DFT results

We ran GGA-PBEsol on LiLuNiPb in F-43m ((001)-plane biaxial strain: +1.5%) and found that its cell volume per atom is 17.2 A^3/atom. We ran rev-vdW-DF2 on CuP$_{2}$WSe$_{6}$ in C2 (remark: doubtful: a missing or small moment may come from starting with too little spin, or none) and found that its cell volume per atom is 22.2 A^3/atom. When Cs$_{2}$SnF$_{6}$ (cesium hexafluorostannate) in Fm-3m is calculated with DFT-LDA, the cell volume per atom is 19.3 A^3/atom. We ran r2SCAN meta-GGA on cubic sodium tantalate in Pm-3m and found that its cell volume per atom is 12.3 A^3/atom. In the lab, it shows a volume of 12.15 Å³/atom (diffraction). We ran LAK on SrNbPO2 in P4/mmm and found that its cell volume per atom is 17.0 A^3/atom. When TaVCo$_{3}$Cu in R3m is calculated with PET-OMat-S (machine-learned potential), the cell volume per atom is 12.4 A^3/atom. When Pb$_{3}$Hg$_{2}$S$_{4}$Se in R3m is calculated with GGA-PBEsol, the cell volume per atom is 23.9 A^3/atom. When ordered GaP$_{0.5}$As$_{0.5}$ in Cm ((010)-plane biaxial strain: +1%) is calculated with GGA-PBEsol, the cell volume per atom is 21.6 A^3/atom. We ran r2SCAN+D3(BJ) on Na$_{2}$BePbP$_{2}$ in P3m1 and found that its cell volume per atom is 21.3 A^3/atom. We ran PET-OMAD-S (machine-learned potential) on AlBN$_{2}$ in R3m and found that its cell volume per atom is 8.2 A^3/atom. When MoCr$_{3}$Al$_{2}$C$_{2}$ in P3m1 is calculated with r2SCAN meta-GGA, the cell volume per atom is 11.5 A^3/atom. When RhSeSO$_{8}$ in Cm (at a pressure of 8 GPa) is calculated with rev-vdW-DF2, the cell volume per atom is 11.1 A^3/atom. When Rb$_{2}$LiCdF$_{6}$ in Fm-3m ((001)-plane biaxial strain: -1%) is calculated with GGA-PBEsol, the cell volume per atom is 14.7 A^3/atom. We ran CHGNet 0.3.0 (machine-learned potential) on lonsdaleite silicon and found that its cell volume per atom is 20.3 A^3/atom. When Si (Fd-3m) is measured, the volume is 20.02 Å³/atom (300 K, diffraction). We ran GGA-PBEsol on Pd$_{2}$CuSb in Immm and found that its cell volume per atom is 15.4 A^3/atom. We ran HSE06 hybrid DFT on Bi$_{2}$Si$_{2}$O$_{7}$ in C2/m ((001)-plane biaxial strain: -0.5%) and found that its cell volume per atom is 13.9 A^3/atom. When Ag$_{2}$TeI$_{6}$ in R-3 is calculated with HSE06+D3, the cell volume per atom is 36.7 A^3/atom. When AlSb (aluminum antimonide) in R-3m (at a pressure of 6 GPa) is calculated with LDA+SOC, the cell volume per atom is 20.4 A^3/atom. Experiment gives AlSb (F-43m) at ambient pressure a volume of 28.86 Å³/atom (diffraction). When YRu2Cd3 in P6/mmm (at 5 GPa) is calculated with SevenNet-0 (machine-learned potential), the cell volume per atom is 19.7 A^3/atom. We ran GGA-PBEsol on CuMnS$_{2}$ in P6$_{3}$/mmc and found that its cell volume per atom is 15.7 A^3/atom. When Ru$_{3}$NiGa$_{4}$ in R-3m is calculated with SevenNet-l3i5 (machine-learned potential), the cell volume per atom is 13.6 A^3/atom. When Sr$_{3}$V$_{2}$O$_{8}$ (strontium orthovanadate) in C2 ((001)-plane biaxial strain: +0.8%) is calculated with GGA-PBEsol, the cell volume per atom is 14.0 A^3/atom. In the lab, unstrained Sr3V2O8 (R-3m) shows a volume of 14.10 Å³/atom (diffraction). When Ti$_{2}$WAl$_{2}$ in C2/m is calculated with EAM (force field) (remark: doubtful: it relaxed to a cell whose proportions differ from the given one's by over 8%), the cell volume per atom is 17.7 A^3/atom. We ran HSE06 hybrid DFT on Y$_{4}$C$_{3}$ in I-43d (at a pressure of 1.5 GPa) and found that its cell volume per atom is 17.0 A^3/atom.